Calculations on TiGe₃O₈ in Immm with SevenNet-l3i5 (machine-learned potential) yield a volume of 10 Å³/atom.
Calculations on Al in Im-3m with optB88-vdW yield a volume of 17 Å³/atom. As measured, Al (Fm-3m) has a volume of 16.41 Å³/atom (diffraction).
With DFT (LDA), we obtain for SnCa₂Sb in Amm2 a volume of 28 Å³/atom.
Calculations on ordered Ge₀.₂₅Si₀.₇₅O₂ in C2 with rigid-ion Morse (force field) yield a volume of 14 Å³/atom.
Calculations on IrSi in P2₁3 with MACE-MPA-0 (machine-learned potential) yield a volume of 13 Å³/atom. Experimentally, IrSi (Pnma) has a volume of 13.99 Å³/atom (diffraction).
Calculations on B2 YMg (started as CsCl type) with RPBE yield a volume of 28 Å³/atom. Measurements on it find a volume of 27.20 Å³/atom (diffraction).
Calculations on ordered Hf₀.₂₅Zr₀.₅Ti₀.₂₅O₂ in P-4m2 (at 4 GPa) with MACE-MPA-0 (machine-learned potential) yield a volume of 11 Å³/atom.
With TPSS, we obtain for MgSnCdO₃ in Pmm2 (at 12 GPa) a volume of 12 Å³/atom.
Calculations on BiSbTe₃ in R3m with PBE+D3(BJ) yield a volume of 33 Å³/atom.
Calculations on Al7As6Sb in R3m with PET-OMAD-S (machine-learned potential) yield a volume of 24 Å³/atom.
With CHGNet 0.3.0+D3(BJ) (machine-learned potential), we obtain for cubic BaSnO3 in Pm-3m (+0.5% uniaxial strain along [001]) a volume of 14 Å³/atom. When unstrained BaSnO3 (Pm-3m) is measured, the volume is 13.87 Å³/atom (diffraction).
With EAM (force field), we obtain for Al₅Mo in P6₃22 (-2% uniaxial strain along [0001]) a volume of 17 Å³/atom. Measurements on unstrained Al5Mo (P6322) find a volume of 15.43 Å³/atom (diffraction).
Calculations on GeBi3SbTe7 in P3m1 (-2.25% biaxial strain in the (0001) plane) with rVV10 yield a volume of 34 Å³/atom.
Calculations on MoZrN₂ in P-6m2 (-0.5% uniaxial strain along [1-100]) with DFT (PBE) yield a volume of 11 Å³/atom.
Calculations on In₂TeN in R-3m with DFT (r2SCAN) yield a volume of 20 Å³/atom.
With PBE+D3, we obtain for ordered Cd₀.₅Hg₀.₅Br₂ in P-4m2 (-0.75% biaxial strain in the (001) plane) a volume of 34 Å³/atom.
Calculations on Sr3Ti2NbO9 in P4/mmm with DFT (PBE) yield a volume of 13 Å³/atom.
Calculations on In₃AsSb₂ in I-4m2 with PET-OMAD-S (machine-learned potential) yield a volume of 32 Å³/atom.
Calculations on ordered GeS₀.₅Te₀.₅ in Cm with DFT (PBE) yield a volume of 25 Å³/atom.
With DFT (PBEsol), we obtain for TaFeLaKO₆ in F-43m (remark: doubtful: the cells may be in different spin or electronic states, so their differences needn't come from the stated change) a volume of 12 Å³/atom.
Calculations on ordered PdGe₀.₅Si₀.₅ in Pmc2₁ (-2% uniaxial strain along [001]) with MACE-MPA-0 (machine-learned potential) yield a volume of 15 Å³/atom.
Calculations on ordered TiSi₀.₅Ge₀.₅ in P2/m (-1.5% biaxial strain in the (001) plane) with PET-OMAD-S (machine-learned potential) yield a volume of 15 Å³/atom.
With DFT (r2SCAN), we obtain for ordered Ba₀.₅Sr₀.₅Hf₀.₅Ti₀.₅O₃ in P4/nmm (-2.25% biaxial strain in the (001) plane) a volume of 13 Å³/atom.
Calculations on AuBr in P4₂/ncm (+1% uniaxial strain along [100]) with PET-OMat-S+D3(BJ) (machine-learned potential) yield a volume of 27 Å³/atom. In the lab, unstrained AuBr (P42/ncm) shows a volume of 28.02 Å³/atom (diffraction).
With MEAM (force field), we obtain for Ni₂FeMn in C2/m (remark: not the ground state) a volume of 12 Å³/atom.
Calculations on orthorhombic perovskite NbRbO₃ with DFT (LDA) yield a volume of 13 Å³/atom. When NbRbO3 (Amm2) is measured, the volume is 13.63 Å³/atom (300 K, diffraction).
With PET-OMAD-S (machine-learned potential), we obtain for Ca₆PBiCl₆ in P4/mmm a volume of 28 Å³/atom.
Calculations on Al₂Co₂Ni in P3m1 with MACE-MPA-0 (machine-learned potential) yield a volume of 13 Å³/atom.
Calculations on Zn6GaAl3O12 in Cm (-1% uniaxial strain along [001]) with MACE-MPA-0 (machine-learned potential) yield a volume of 11 Å³/atom.
Calculations on ScGe2SbTe5 in P3m1 (+0.8% uniaxial strain along [1-100]) with rev-vdW-DF2 yield a volume of 29 Å³/atom.
With DFT (LDA), we obtain for ordered In₀.₅Ga₀.₅Se in P-6m2 a volume of 26 Å³/atom.
Calculations on Cu₅In₃O₄ in Cm with DFT (PBEsol) yield a volume of 16 Å³/atom.